Simulation summary

DFT-r2SCAN run on AlInN₂ (Cm, No. 8) finished: ρ = 5.53 g/cm³, energy relative to competing phases = 28 meV per atom, E_coh = 4.73 eV atom⁻¹
r²SCAN+rVV10 run on FeI3 (R-3) finished: largest atom-resolved magnetic moment = 3.81 μB, magnetization = 0.00 T, magnetic energy difference ΔE = E_other − E_FM (lowest-energy other order) = -21 meV per magnetic atom
r²SCAN+U run on VKF₃ (P6₃/mmc, No. 194) finished: ρ = 3.32 g/cm³, energy relative to competing phases = 50 meV per atom
DFT-PBE run on Pt₂USi₂ (P4/nmm, No. 129) finished: volume per atom = 17.6 A^3/atom; vs experiment: volume 17.07 Å³/atom (diffraction)